Tersoff (force field) predicts that Ge3Si5 [Amm2] (+1% biaxial strain in the (100) plane) (remark: without LO-TO splitting) has a highest phonon wavenumber at q = 0 (without LO–TO splitting) of 501 cm^-1.

optB88-vdW gives tetragonal SiS₂ a cell volume per atom of 21.8 A^3/atom. Experimentally, it has a volume of 21.34 Å³/atom (diffraction).

LDA gives cubic CsCdCl3 [Pm-3m] (+3% biaxial strain in the (001) plane) a cell volume per atom of 27.7 A^3/atom. Measurements on unstrained CsCdCl3 (Pm-3m) find a volume of 28.12 Å³/atom (diffraction).

PET-OMat-S (machine-learned potential) gives Ta₄VC₅ [R3̄m] (+2% (0001) biaxial strain) a strain energy of 14.10 meV/atom and an avg. in-plane stress (+ = tension) of 10.28 GPa.

r2SCAN predicts that ordered Sc₀.₅Al₀.₅N [P4/mmm] (remark: without LO-TO splitting) has a highest phonon wavenumber at q = 0 (without LO–TO splitting) of 654 cm^-1.

PET-OMAD-S (machine-learned potential) gives ordered GaAs₀.₇₅Sb₀.₂₅ [R3m] (-2.4% (0001) biaxial strain) a strain energy of 11.72 meV/atom and an avg. in-plane stress (+ = tension) of -3.347 GPa.

HSE06@PBE predicts that ordered GeS₀.₂₅Se₀.₇₅ [Pm] (uniaxial strain ∥ [010]: -2.25%) (remark: doubtful: the step to a band edge, which was taken from another method's bands, may not hold here) has a calculated smallest direct gap of 1.411 eV.

AM05 gives PbRuAs₂ [R3m] (at 4 GPa) a cell volume per atom of 24.1 A^3/atom.

LDA predicts that In₂NSb [R3m] has a cell volume per atom of 23.4 A^3/atom.

PBEsol predicts that Sr₅Zn₄Al [P4/mmm] has a cell volume per atom of 28.4 A^3/atom.

PET-MAD-S 1.6+D3(BJ) (machine-learned potential) predicts that InGaAlN3 [P3m1] (+1.5% biaxial strain in the (0001) plane) has a strain energy of 6.303 meV/atom and an avg. in-plane stress (+ = tension) of 5.311 GPa.

LDA predicts that cubic SrTiO₃ (Pmmm initial structure) has a ΔE relative to P4mm of -0.01 meV/atom.